Computed values

formula & space group & system & lab value & functional & remark & result \\
\hline
magnesium germanium nitride (MgGeN$_2$) & I$\bar{4}$2d & - & - & LAK & - & average volume per atom 12.0 Å³ per atom \\
InGa3Se4 & Cm & -1.6% biaxial strain in the (100) plane & - & r2SCAN+D3(BJ) & - & longest Ga bond length in the first coordination shell 2.573 Å; ε$_{zz}$ (z normal to the (100) plane) 1.067 % \\
YSc2AlN4 & Cm & - & - & PBE0 & - & calculated band gap E$_g$ 2.14 eV \\
germanium selenide (GeSe) & - & freestanding sheet, biaxially strained in plane by +3% & - & AM05 & - & strain energy 12.66 meV per atom; average in-plane stress σ$_{2D}$ (+ tensile, − compressive) 1.431 N/m \\
Zn$_2$HgO$_3$ & Cm & - & - & DFT-PBEsol & - & formation enthalpy -1.02 eV/atom \\
cubic perovskite PbSnO3 & Pm-3m & +2% uniaxial strain along [001], other dimensions held & - & vdW-DF-C09 & - & electron band mass 0.21 m0 \\
NbBiSr$_2$S$_6$ & P4/mmm & - & - & DFT-PBEsol & - & electronic density of states near the Fermi level (within about 0.2 eV) 0.150 states/eV per atom \\
stishovite (silica) & P4$_2$/mnm & under 8 GPa pressure & SiO2 (P42/mnm) at ambient pressure: optical gap 8.75 eV (single crystal, 290 K, optical absorption threshold) & DFT (r2SCAN) & - & calculated direct gap E$_g$,dir 6.672 eV \\
MnCdTe$_2$ & R3m & under 1.5 GPa pressure & MnCdTe2 (alloy, F-43m) at ambient pressure: band gap 2.1 eV (293 K, optical absorption edge) & SCAN & - & calculated band gap E$_g$ 0.69 eV \\
In2PAs & P3m1 & - & - & DFT (LDA) & - & average volume per atom 26.0 Å³ per atom \\
C14 Mn$_2$Ti & - & +3% strain applied along the [1$\bar{1}$00] axis & - & DFT-PBE & - & electronic density of states near the Fermi level (within about 0.4 eV) 1.271 states/eV per atom \\
Si$_8$C$_7$Ge & Pm & -0.75% strain applied along the [010] axis & - & DFT-PBEsol & - & cell length a 5.543 Å; length of lattice vector b 3.111 Å; c-axis length 10.51 Å; density 3.496 g/cm^3; mean NN distance 1.911 Å; minimum first-shell coordination distance d$_{min}$ of Ge 2.189 Å \\
ZnHgOSe & P3m1 & - & - & DFT-PBEsol & - & formation enthalpy -0.41 eV/atom \\
α-SnO & P4/nmm & - & volume 18.13 Å³/atom (296 K, diffraction) & DFT (LDA) & - & average volume per atom 16.7 Å³ per atom \\
CoNi$_2$MnB$_2$ & Cm & - & - & DFT-PBEsol & - & total magnetic moment per atom 0.52 μ_B/atom \\
ordered InP$_{0.25}$As$_{0.75}$ & P$\bar{4}$m2 & - & - & DFT-PBEsol & - & cell length a 4.260 Å; c-axis length 12.05 Å; density 5.428 g/cm^3; mean NN distance 2.602 Å \\
Ru$_3$PbO$_8$ & Cmmm & - & - & DFT (LDA) & - & average volume per atom 11.0 Å³ per atom \\
Fe2N & P-31m & - & Fe2N (phase not stated): formation enthalpy -3.762 kJ/mol, or -0.013 eV/atom (298 K) & DFT-PBEsol & doubtful & formation enthalpy -0.13 eV/atom \\
zinc-blende indium arsenide & - & under 4 GPa pressure & InAs (F-43m) at ambient pressure: band gap 0.36 eV & DFT-PBE & - & calculated band gap E$_g$ 0.00 eV \\
In3PAs2 & I-4m2 & - & - & PET-MAD-S 1.6 (machine-learned potential) & - & average volume per atom 27.5 Å³ per atom \\
Al$_2$SbCl & R$\bar{3}$m & - & - & DFT-PBEsol & - & electronic density of states near the Fermi level (within about 0.2 eV) 0.560 states/eV per atom; mean Fermi speed 5.012 10⁵ m/s \\
GaAlN2 & P3m1 & - & - & DFT (LDA) & - & average volume per atom 10.7 Å³ per atom \\
Fe$_2$BaP$_2$I$_2$ & Immm & (001)-layered antiferromagnetic order & - & DFT-PBE & - & total magnetic moment per atom 0.00 μ_B/atom \\
1T-SnSSe & - & - & - & DFT (LDA) & - & average volume per atom 23.0 Å³ per atom \\